Calculated properties

formula & symmetry & system & theory & remark & result & experiment \\
\hline
Co2NbSi3 & P-4m2 & - & DFT-r2SCAN & - & formation enthalpy -0.41 eV/atom & - \\
HfO2 & Pmn21 & +3.38% shear strain between [100] and [010] & r2SCAN+D3(BJ)-ATM & - & strain energy 3.691 meV/atom; shear stress 3.131 GPa & - \\
NaTlSeS2 & Cc & - & PET-MAD-S 1.6 (machine-learned potential) & - & isotropic shear modulus μ (Hill approximation) 9.43 GPa; Young's modulus (Voigt–Reuss–Hill average) 24.26 GPa; maximum zone-centre phonon frequency ω_max of the modelled cell 456.2 cm-1; Poisson's ratio (Hill) 0.286; longitudinal sound speed in the polycrystalline material 2.652 km/s; shear sound speed (polycrystalline) 1.451 km/s & - \\
ZrNbW2Ge2 & P4mm & lattice parameters set to ZrNbV2Ge2 values & DFT-HSE06 & - & DOS near E_F (about ±0.2 eV) 0.383 states/eV per atom & - \\
La2CuAl3 & Cm & - & DFT-r2SCAN & - & DOS near E_F (about ±0.2 eV) 0.410 states/eV per atom; Drude ħω_p (rms average over x, y and z) 1.852 eV; product of resistivity and electron mean free path, averaged over directions 52.89 10⁻¹⁶ Ω m² & - \\
AgInTe2 & I-42d & +2.25% uniaxial strain along [110] & PBEsol+D3(BJ) & - & mean atomic volume 32.0 Å3/atom & unstrained AgInTe2 (I-42d): volume 33.02 Å³/atom (diffraction) \\
Hf2Ta3N4 & P-3m1 & on the lattice of Hf2Zr3N4 & vdW-DF-cx & - & DOS near E_F (about ±0.2 eV) 0.372 states/eV per atom & - \\
Li2CsCl3 & Immm & - & DFT-PBEsol & - & formation enthalpy -1.93 eV/atom & - \\
InAl5As4P2 & P3m1 & - & mTASK & - & electron band mass 0.38 m0 & - \\
CdGe2 & R-3m & - & DFT-HSE06 & - & DOS near E_F (about ±0.4 eV) 0.258 states/eV per atom & - \\
CSi9 & I-4 & - & TASK & - & hole effective mass m_h* harmonically averaged over directions 0.325 m0 & - \\
K2NaAgF6 & Fm-3m & - & DFT-r2SCAN & doubtful: a missing or small moment may come from starting with too little spin, or none & lowest zone-center optical phonon frequency (negative if imaginary) -66.55 cm-1 & - \\